DFT results

According to HSE06 hybrid DFT, As5GaIn4 (R-3m, rhombohedral) has a calculated E_g of 0.0 eV. Experimentally, In0.8Ga0.2As (alloy, zinc blende, F-43m) has a band gap of 0.56 eV (film, 77 K, photoluminescence).